Calculated properties

According to DFT (r2SCAN), Y2ScInN4 (P4mm) (+1% biaxial strain in the (001) plane) has a calculated band gap Eg of 0.9 eV.

According to hybrid DFT (HSE06), Cu2ZrP2 (P-3m1, trigonal) (under uniaxial strain of +4.5% in the [0001] direction, other dimensions fixed) has a calculated band gap Eg of 0.0 eV.

According to DFT (r2SCAN), VCr2 (C2/m, monoclinic) has an electronic density of states near the Fermi level (within about 0.2 eV) of 0.568 states/eV per atom.

According to AM05, InAl3As2Sb2 (R3m, rhombohedral) has an electron effective mass m* of 0.05 mₑ.

At the N12 level, PbZn4Se3Te2 (R3m, rhombohedral) shows a formation energy from the elements of -0.4 eV per atom.

At the GAM level, Hf2CN (Pnnm) shows an electronic density of states near the Fermi level (within about 0.2 eV) of 0.368 states/eV per atom.

According to DFT (r2SCAN), AgCuGa2O4 (P-6m2) (-1.2% biaxial strain in the (0001) plane) has an E(ε) − E(0) of 3.370 meV atom⁻¹ and a half-trace of the in-plane stress tensor (compression negative) of -4.030 GPa.

At the AFQMC level, sodium peroxide (P-6m2, hexagonal) shows a cohesive energy (E_coh) of 3.148 eV per atom.

According to Tersoff (force field), GeSi2 (I41/amd) (at 0.5 GPa) has a mean atomic volume of 21 Å3/atom.

According to SCAN, AlSnS2 (R-3m, rhombohedral) (remark: doubtful: it includes the strain energy of another functional's geometry) has a formation energy from the elements of -0.9 eV per atom.

At the CAM-B3LYP level, 2H-YCuO2 (P63/mmc) shows a strong-absorption edge at α = 10 × 10⁴ cm⁻¹ of 7.336 eV, an optical reflectance for 589 nm light of 8.366 %, a refractive index at a wavelength of 589 nm of 1.814, an optical extinction coefficient at a wavelength of 589 nm of 0.000, a refractive index at a wavelength of 193 nm of 2.180 and an optical extinction coefficient at a wavelength of 193 nm of 0.000.

At the DFT (r2SCAN) level, D022 hafnium trialuminide (remark: without LO-TO splitting) shows a highest Γ-point phonon frequency of 337 1/cm.

According to PET-MAD-S 1.6 (machine-learned potential), In3GaP4 (Pmm2, orthorhombic) has a mean κ_lat (T = 300 K) of 37.75 W/m·K and a direction-averaged lattice contribution to the thermal conductivity at 300 K with every element isotopically pure of 38.33 W/m·K.

At the DFT-PBEsol level, MgHg3Te4 (P-4m2) shows a mean atomic volume of 34 Å3/atom.

Measurements on CaMg2N2 (P-3m1) find a band gap of 3.2 eV (trigonal P-3m1, powder, 300 K, diffuse reflectance). At the hybrid DFT (HSE06) level, CaMg2N2 (P-3m1) shows a calculated band gap Eg of 3.3 eV.

According to optB86b-vdW, In3AlGa2P5Bi (Cm, monoclinic) (remark: doubtful: it includes the strain energy of another functional's geometry) has an alloy formation enthalpy from the Cm parent compounds In3Al3P5Bi and In3Ga3P5Bi of -10.47 meV atom⁻¹.

According to DFT-PBEsol, ZrNb4 (R-3m, rhombohedral) has an electronic density of states near the Fermi level (within about 0.2 eV) of 1.508 states/eV per atom.

At the DFT (r2SCAN) level, MgZn3Se4 (P-4m2) shows a mean atomic volume of 24 Å3/atom.

At the SevenNet-l3i5 (machine-learned potential) level, CaLaZr2O6 (R32, rhombohedral) shows a mean atomic volume of 14 Å3/atom.

According to hybrid DFT (HSE06), Sc2GaN3 (Cmcm, orthorhombic) has a mean atomic volume of 11 Å3/atom.

According to DFT (r2SCAN), W2IrRh (P4/mmm, tetragonal) has a unit-cell parameter a of 2.753 Å, a cell parameter along the c axis of 7.831 Å, a ρ_calc of 18.55 g/cm3 and an average nearest-neighbor distance ⟨dNN⟩ of 2.753 Å.

According to DFT-PBEsol, InGa3Al2Sb6 (Pmm2, orthorhombic) has a bulk modulus B of 51 GPa.

According to DFT (LDA), barium pyrophosphate (C2/m, monoclinic) has an electron effective mass m* of 0.52 mₑ.

According to HSE06+D3, cyclohexaselenium (selenium) (at 2 GPa) has a volumetric change of -14.98 %.